Simulation summary

## Li₃InGa [R3m], (11-20) slab, thickness t = 6.9 Å
DFT (PBEsol) results
theoretical band gap: 0.00 eV

## YTaO4 [P21]
r2SCAN meta-GGA results
theoretical band gap: 3.22 eV
measured: YTaO4 (P2/c): optical gap = 5.1 eV (at an unstated temperature, from absorption and luminescence, on a powder)

## GeSiO4 [P-421m], (001) surface, 16.7 Å film
revPBE results
theoretical band gap: 0.90 eV

## B1 cerium monosulfide
WC results
theoretical band gap: 0.00 eV
measured: band gap = 0 eV (cubic, metallic, no gap)

## ZnCdSn₂O₆ [R3]
HSE06 hybrid DFT results
theoretical band gap: 2.94 eV

## CoNiCu [P3m1], (11-20) slab, thickness t = 3.7 Å
RPBE results
theoretical band gap: 0.00 eV

## Li2CdGeO4 [Pmn21]
DFT (PBEsol) results
theoretical band gap: 2.51 eV

## Bh-ordered CoPt, (11-20) slab, thickness t = 9.4 Å
DFT-LDA results
theoretical band gap: 0.00 eV
measured: bulk CoPt (P4/mmm): band gap = 0 eV (metallic, no gap)